IrO2 [P42/mnm] was studied in PBEsol, where its mean atomic volume equals 10.6 Å³/atom. As measured, IrO2 (P42/mnm) has a volume of 10.68 Å³/atom (diffraction).
GeSnO4 [Cmmm] was studied in rigid-ion Morse (force field), where its mean atomic volume equals 10.6 Å³/atom.
Within PBEsol, Al2GeSiO7 [Cm, No. 8] is found to have a mean atomic volume of 10.5 Å³/atom.
NaH [Fm-3m] was studied in revPBE, where its mean atomic volume equals 15.1 Å³/atom. Experimentally, it has a volume of 14.53 Å³/atom (diffraction).
Within PBEsol, Si6SnGe5 [P31m, No. 157] is found to have a mean atomic volume of 22.1 Å³/atom.
TiGeO4 [Cmmm] was studied in PBE, where its mean atomic volume equals 10.2 Å³/atom.
TaN [P-62m] was studied in PBEsol, where its mean atomic volume equals 11.2 Å³/atom. When it is measured, the volume is 11.34 Å³/atom (diffraction).
MnFeAl2F10 (manganese iron aluminum fluoride) [C2/m, No. 12] was studied in r2SCAN+rVV10, where its mean atomic volume equals 11.8 Å³/atom.
Within PET-OMat-S (machine-learned potential), Cd2SSe [R3m, No. 160] is found to have a mean atomic volume of 28.0 Å³/atom.
Within PBEsol, δ′-Ti2N [I41/amd] is found to have a mean atomic volume of 12.3 Å³/atom. In the lab, it shows a volume of 12.58 Å³/atom (diffraction).
Within PBEsol, Cu3Sn [P63/mmc] is found to have a mean atomic volume of 13.9 Å³/atom. Experimentally, Cu3Sn (Cmcm) has a volume of 14.27 Å³/atom (293 K, diffraction).
Within PET-OMAD-S (machine-learned potential), wurtzite AlP [P6_3mc, No. 186] is found to have a mean atomic volume of 20.5 Å³/atom.
Within PET-MAD-S 1.6 (machine-learned potential), Mg3ZnO4 (magnesium zinc oxide) [P-43m, No. 215] is found to have a mean atomic volume of 11.8 Å³/atom.
Within PET-OMat-S+D3(BJ) (machine-learned potential), W2MoSi6 [C222] is found to have a mean atomic volume of 13.1 Å³/atom.
Within PBEsol+D3, InGaN2 (indium gallium nitride) [Pmn2_1, No. 31] is found to have a mean atomic volume of 13.3 Å³/atom.
RuCo2NiSi8 (ruthenium cobalt nickel silicide) [Cmmm, No. 65] was studied in r2SCAN, where its mean atomic volume equals 13.2 Å³/atom.
Within SevenNet-l3i5 (machine-learned potential), ferroelectric NaNO2 is found to have a mean atomic volume of 14.0 Å³/atom. In experiments on it, the volume is 13.00 Å³/atom (30 K, diffraction).
Within LDA, PbSiO4 [Pmn2_1, No. 31] is found to have a mean atomic volume of 10.5 Å³/atom.
CrMoN2 [Pmm2] was studied in LDA (remark: doubtful), where its mean atomic volume equals 8.8 Å³/atom.
Within PBEsol, V3AsP2 [Cmcm, No. 63] is found to have a mean atomic volume of 13.6 Å³/atom.
intermetallic MoRu [P-6m2, No. 187] was studied in PBEsol, where its mean atomic volume equals 14.3 Å³/atom.
Within PET-OMat-S (machine-learned potential), cubic BaSnO3 [Pm-3m] is found to have a mean atomic volume of 14.7 Å³/atom. In experiments on it, the volume is 13.87 Å³/atom (diffraction).
scheelite-type ZrSiO4 was studied in PBE, where its mean atomic volume equals 10.1 Å³/atom. In experiments on ZrSiO4 (I41/a), the volume is 9.81 Å³/atom (diffraction).
Y3NbO7 [Cmcm] was studied in MACE-MPA-0 (machine-learned potential), where its mean atomic volume equals 13.6 Å³/atom.